First-principles data

At the DFT-r2SCAN level, a Cd(Cu) center in stannite-type SnMnCu2S4 (1 of 8 replaced) (remark: doubtful: it includes the strain energy of another functional's geometry) shows a substitutional energy of 0.08 eV. At the DFT-PBE level, a (100)-oriented surface of GaIn2P3 (Imm2, No. 44) (4.0 Å thick film) shows an electron affinity (EA) of 3.72 eV. According to DFT-HSE06, a free-standing 2D crystal of BiSbTe3 (remark: doubtful) has an E_vac − E_VBM of 5.43 eV. At the PBE0@PBE level, a (100)-oriented surface of monoclinic ZrO2 (5.1 Å thick film) shows a calculated minimum direct energy gap of 5.988 eV. In experiments on bulk ZrO2 (monoclinic, P21/c), the smallest direct gap is 5.3 eV (electron energy loss spectroscopy). At the DFT-r2SCAN level, a (110)-oriented surface of ThSi2-type BaGe2 (8.4 Å thick film) (remark: doubtful: it includes the strain energy of another functional's geometry) shows a γ_surf of 0.55 J m⁻². At the DFT-PBE level, CuBi (P63/mmc, No. 194) shows an electronic density of states near the Fermi level (within about 0.2 eV) of 0.420 states/eV per atom and a ⟨vF⟩ of 8.351 10⁵ m/s. At the optB86b-vdW level, PtSeTe (P-3m1, No. 164) (remark: doubtful: it includes the strain energy of another functional's geometry) shows a ΔEf of -0.35 eV atom⁻¹. According to DFT-PBEsol, a (001)-oriented surface of cattierite (CoS2) (8.1 Å thick film) has an electronic density of states near the Fermi level (within about 0.2 eV) of 0.495 states/eV per atom and a highest spin moment of any atom of 0.000 Bohr magnetons. According to PBE+D3, a (010)-oriented surface of ZnMgO2 (Cmmm, No. 65) (7.9 Å thick film) has a work function φ of 4.70 eV. According to DFT (LDA), the (10-10) surface of wurtzite AlAs (P63mc) (6.9 Å film) has a calculated energy band gap of 1.52 eV. Experiment gives bulk AlAs (F-43m) a band gap of 2.16 eV (298 K). At the MACE-MPA-0 (machine-learned potential) level, a (11-20)-oriented surface of BiLaS3 (P3m1, No. 156) (4.6 Å thick film) shows a γ_surf of 0.27 J m⁻². At the PBE+D3 level, cubic AlN (F-43m, No. 216) shows a calculated minimum direct energy gap of 4.211 eV. When AlN (F-43m) is measured, the smallest direct gap is 5.93 eV (film, spectroscopic ellipsometry). At the BLYP level, the (100) surface of monoclinic CoGe (C2/m) (5.8 Å film) shows an electronic density of states near the Fermi level (within about 0.2 eV) of 0.885 states/eV per atom. According to DFT-PBEsol, a (010)-oriented surface of Zn2CdMgO4 (Amm2, No. 38) (11.8 Å thick film) has a work function φ of 5.49 eV. At the DFT-PBEsol level, the (110) surface of AgCuAl2 (P4mm) (5.9 Å film) shows an electronic density of states near the Fermi level (within about 0.2 eV) of 0.383 states/eV per atom. According to DFT (LDA), a (010)-oriented surface of GaLiO2 (Pna21, No. 33) (9.6 Å thick film) has an electron affinity (EA) of 3.98 eV. At the DFT-PBEsol level, a (110) thin film of PtAu (approx. thickness 8 Å, Al instead of the outermost Au) shows a work function φ of 4.97 eV. At the DFT-PBE level, NbTaNa2O6 (R3, No. 146) (remark: doubtful) shows a mh* (harmonic average over directions) of 2.545 m_e. At the MS2 level, a free-standing 2D crystal of P-AuBr (2 layers thick) shows an E_vac − E_VBM of 5.26 eV. According to DFT-PBEsol, CrNaF4 (P2/m, No. 10) has a net spin moment of 0.50 μ_B/atom. At the DFT-PBE level, a Mo(i)⁰ center in Mo3WS8 (Pmm2, No. 25) (relative to the pure elements, supercell of 24 atoms) (remark: doubtful: it includes the strain energy of another functional's geometry) shows a defect formation energy of 2.75 eV. According to r2SCAN+D3(BJ), a sheet of As (Cmce) (2 layers) has an E_vac − E_VBM of 4.62 eV. According to PBE+D3(BJ), As substituting for Se (next to 2 Sn and 1 Zr) in ZrSnS2Se2 (Pm) (1 in 8) (remark: doubtful) has a total spin magnetic moment of the cell of 0.184 Bohr magnetons and a highest spin moment of any atom of 0.043 Bohr magnetons. According to DFT-PBE, the (100) surface of CaAg2P2 (I4/mmm) (6.3 Å film) (remark: doubtful) has an electronic density of states near the Fermi level (within about 0.2 eV) of 0.495 states/eV per atom.